magnesium lanthanum titanium oxide MgLa2TiO6 (space group #14), uniaxially strained by -1.6% along [100] by PBEsol (remark: doubtful) → directionally averaged hole effective mass (harmonic mean) 1.422 m_e
manganese telluride MnTe (space group #225) by revTPSS (remark: not the ground state) → cell volume per atom 23.5 Å³ per atom; vs experiment: MnTe (P63/mmc): volume 25.25 Å³/atom (diffraction)
D023 HfAl3, (100) plane strained biaxially by +0.75% by r2SCAN → density of states within about 0.2 eV of the Fermi energy 0.271 states/eV per atom, strain-induced change in total energy 1.417 meV per atom, avg. in-plane stress (+ = tension) 1.815 GPa
Nb2CSi (space group #166) by PBEsol → lowest Γ-point phonon frequency excluding acoustic modes (imaginary reported as negative) 162.1 1/cm
cubic antiperovskite Na3OCl by PBEsol (remark: without LO-TO splitting) → ω_max(Γ) 409 1/cm
Nb4BCS2 (space group P-3m1) by PBEsol → ΔHf -0.97 eV atom⁻¹
MnFe4Co2 intermetallic (space group #42), (001) plane strained biaxially by +1.6% by LDA → density of states within about 0.2 eV of the Fermi energy 1.127 states/eV per atom, spin polarisation near the Fermi level -10.86 %, largest local spin magnetic moment μ_spin 2.614 Bohr magnetons
alpha-BiNbO4 by r2SCAN → calculated minimum direct energy gap 3.552 eV; vs experiment: BiNbO4 (P-1): optical gap 3.36 eV (at an unstated temperature, by diffuse reflectance, on a polycrystal)